Computed values

Q: What does r2SCAN give for the yttrium copper oxide YCu2O4 (I4_1/a, no. 88) (biaxially strained by -1.5% in the (001) plane)?
A: The computed bandgap energy is 0.00 eV.

Q: What does PBEsol give for intermetallic Ir2Co3PtAl2 (Pmmm, no. 47)?
A: The computed bandgap energy is 0.00 eV.

Q: What does TASK give for Sr5Bi2OTe (P4/mmm)?
A: The computed bandgap energy is 2.01 eV.

Task: estimate the HSEsol result for ordered PbSe0.5Te0.5 (Pmn2_1, no. 31) (at the lattice parameters of Sn2SeTe).
Answer: computed bandgap energy 0.32 eV
In experiments on unstrained PbSe0.5Te0.5 (alloy, Fm-3m), the band gap is 0.3 eV (300 K, optical gap).

Task: estimate the r2SCAN+rVV10 result for the titanium scandium nitride Ti2ScN (R-3m, no. 166) (at the lattice parameters of Ti2GaN).
Answer: computed bandgap energy 0.00 eV

Task: estimate the HSE06 result for Rb3ClBr2 (P-3m1, no. 164) (at the lattice parameters of Cs3ClBr2).
Answer: computed bandgap energy 5.08 eV

Q: What does SCAN give for CaSnC2O6 (R-3, no. 148) (biaxially strained by -1.5% in the (0001) plane)?
A: The computed bandgap energy is 3.81 eV.

Q: What does HSE06 give for LuCuO2 (R-3m) (-0.8% uniaxial strain along [1-100])?
A: The computed bandgap energy is 3.84 eV.

Q: What does HSE06 give for intermetallic Ta2MnPd9 (I4/mmm, no. 139) (ordered I4/mmm structure with 56% unlike-atom pairs)?
A: The computed bandgap energy is 0.00 eV.

Task: estimate the HISS result for Fe3As (Pm-3n).
Answer: computed bandgap energy 0.00 eV

Task: estimate the PBEsol result for ScIrCoGe (F-43m).
Answer: computed bandgap energy 0.00 eV

Task: estimate the HSE06 result for LaCmBr3Cl3 (P-6, no. 174).
Answer: computed bandgap energy 4.98 eV